First-principles data

1. AlGaHgSiAs4 in I-4, No. 82: r2SCAN meta-GGA Debye velocity vD 3.00 km/s, maximum sound velocity over all directions 5.07 km/s, lowest elastic wave velocity along any direction 2.21 km/s, polycrystalline specific acoustic impedance ρv_L 26.5 MRayl, amorphous limit of the lattice thermal conductivity at 300 K from the Cahill model 0.65 W/mK
2. Mo2ZrO8 in P-3m1, No. 164: r2SCAN meta-GGA average volume per atom 16.7 Å3/atom [observed: Mo2ZrO8 (C2/c): volume 13.00 Å³/atom (diffraction)]
3. Te3Se in C2/m, No. 12: r²SCAN+rVV10 formation energy from the elements 0.08 eV per atom
4. Al7O3(PO4)5 in C2: r2SCAN meta-GGA average volume per atom 12.8 Å3/atom
5. Ti3O4 in Pnma, No. 62: r²SCAN, harmonic lowest zone-centre optical mode frequency calculated with r2SCAN (negative if imaginary) 136 cm-1, r2SCAN wavenumber of the highest optical mode at Γ excluding the non-analytical term 676 cm-1, lowest r2SCAN vibrational frequency among modes that double the unit cell (negative for an imaginary mode) 84 cm-1, r2SCAN imaginary soft-mode frequency (most negative value, 0 if none) 0 cm-1, upper limit of the r2SCAN phonon spectrum 676 cm-1, centre of gravity of the r²SCAN vibrational density of states 416 cm-1
6. BiVTeO6 in P-421m: r2SCAN meta-GGA average volume per atom 14.0 Å3/atom
7. Sn2ZnIr2 in Pmmn, No. 59: GGA-PBEsol mass density 12.68 g/cm^3, Fermi-level density of states 0.449 per eV per atom
8. Be7O6S in R3: r2SCAN meta-GGA net magnetic moment μ 0.00 μ_B/atom
9. Ba4PdP2 in I-42d, (001) surface: r²SCAN+rVV10 surface energy σ 0.75 J m⁻²
10. LiNiGa in P-3m1, spin-orbit: if heavy: phonons alone in r²SCAN, at 300 K phonon-limited electrical resistivity at 300 K (r2SCAN, including any spin-orbit correction) 9.28 μΩ·cm, electron mean free path λ at 300 K (r2SCAN, with any SOC correction) 10.3 nm
11. ZrCaO3 in R-3, No. 148: r2SCAN meta-GGA mass density 4.36 g/cm^3, signed distance to the hull of all other phases (positive above) 17 meV atom⁻¹, cohesive energy per atom 6.84 eV per atom [observed: ZrCaO3 (perovskite type, Pnma): density 4.621 g/cm³ (X-ray cell volume)]
12. (1 0 1)-oriented HgAsP surface in P41212, No. 92: r2SCAN meta-GGA surface energy σ 0.45 J m⁻²
13. Sn4O3F2 in R3, No. 146: r²SCAN+rVV10 formation energy from the elements -1.65 eV per atom
14. Sc2PtAuSiSb in R3m: r2SCAN meta-GGA formation energy from the elements -1.02 eV per atom
15. Mg4(NO3)(OH)5F2 in P1: HSE06 hybrid DFT calculated band-gap energy 5.20 eV
16. AlCsO2 in Cmce, No. 64: G0W0 from r²SCAN (with r²SCAN's spin-orbit coupling added) calculated smallest direct gap from G0W0 with spin-orbit coupling 6.89 eV, calculated energy difference between the lowest direct and fundamental quasiparticle gaps (G₀W₀ including spin–orbit coupling) 0.07 eV
17. TaAcO4 in P21/c, No. 14: r2SCAN meta-GGA κL along a at 600 K (BTE, r2SCAN) 1.28 W/mK, lattice thermal conductivity along the b axis at 600 K (BTE, r2SCAN) 1.76 W/mK, r2SCAN BTE lattice thermal conductivity along c at 600 K 1.92 W/mK, phonon mean free path at 50% cumulative lattice thermal conductivity at 600 K (BTE, r2SCAN) 3.8 nm, average lattice thermal conductivity κL at 600 K without isotope scattering (Boltzmann transport equation, r2SCAN) 1.64 W/mK, Γ_4ph/Γ_total of heat-carrying phonons at 600 K (r2SCAN, BTE) 14.0 %
18. ZrYN2 in P63/mmc, No. 194: r²SCAN+rVV10 shear modulus G 132 GPa, Young's modulus E 329 GPa
19. Cs2HgSnTe2Se2 in C2/c, temperature: 300: Boltzmann equation in PET-MAD, on a structure that the potential relaxed and DFT didn't MLIP-predicted mean relative line width of the phonon modes at 300 K from the Peierls-Boltzmann equation 30.76 %
20. (0 0 1)-oriented CdCs2GeSe4 surface in C2/c, No. 15: r²SCAN+rVV10 ionization potential (IP) 4.36 eV
21. β-GaO(OH) in Pmn21: r2SCAN meta-GGA average volume per atom 7.9 Å3/atom [observed: GaO(OH) (Pnma): volume 8.19 Å³/atom (diffraction)]
22. Y2SrTe3 in Immm, No. 71: r2SCAN meta-GGA smallest principal value of ħω_p 3.79 eV, principal plasma energy ratio ħω_p,mid/ħω_p,max 0.94, solar absorptance αs (flat surface) 56 %, T_vis (daylight, 200 nm thick film) 8 %, plasmonic figure of merit −ε′/ε″ at 555 nm 0.00, power reflection coefficient at 555 nm 10 %
23. AgSbS2 in R-3, No. 148: r²SCAN+rVV10 bulk modulus K 37 GPa
24. ZnSrOSe in R3m, No. 160: Meep, on r²SCAN with the gap of HSE06 WGP extinction ratio at 193 nm 39.5 dB, wire grid polarizer transmission (193 nm) 27 %
25. PbMgBaSb in P-3m1, No. 164: optB86b-vdW mass density 5.99 g/cm^3, signed distance to the hull of all other phases (positive above) 10 meV atom⁻¹, Fermi-level density of states 0.01 per eV per atom
26. TiAlScBeO6 in P212121, No. 19: r2SCAN meta-GGA net magnetic moment μ 0.00 μ_B/atom
27. (0 1 0)-oriented BF12C2ClO2 surface in P1, No. 1: r²SCAN+rVV10 surface energy σ 0.09 J m⁻²
28. Ir2Ca2Ge in Immm, No. 71: r2SCAN meta-GGA mass density 8.75 g/cm^3, cohesive energy per atom 5.10 eV per atom, Fermi-level density of states 0.54 per eV per atom
29. Mo2Ti3ScC6 in R-3m, No. 166: phonons alone in r²SCAN, at 300 K r2SCAN electron mean free path at 300 K 3.6 nm
30. ZnSb2O4 in P42/mbc, temperature: 300: Boltzmann equation in r²SCAN Tr(κL)/3 at 300 K from DFT (r2SCAN) and the Boltzmann transport equation 1.90 W/mK, lattice thermal conductivity along the least conductive direction at 300 K (BTE, r2SCAN) 1.51 W/mK, κL anisotropy (max/min) at 300 K from the r²SCAN phonon BTE 1.78, mean fractional phonon linewidth at T = 300 K from r²SCAN Boltzmann transport calculations 3.26 %, coherence fraction κC/(κP + κC) at 300 K from r2SCAN BTE calculations 19.44 %
31. Tc7MoZr3Sc in Cm, No. 8: r2SCAN meta-GGA formation energy from the elements -0.32 eV per atom
32. (1 0 0)-oriented Ir2MgSc2Sb2 surface in P-4m2, No. 115: r2SCAN meta-GGA (remark: may be polar) surface energy σ 1.15 J m⁻²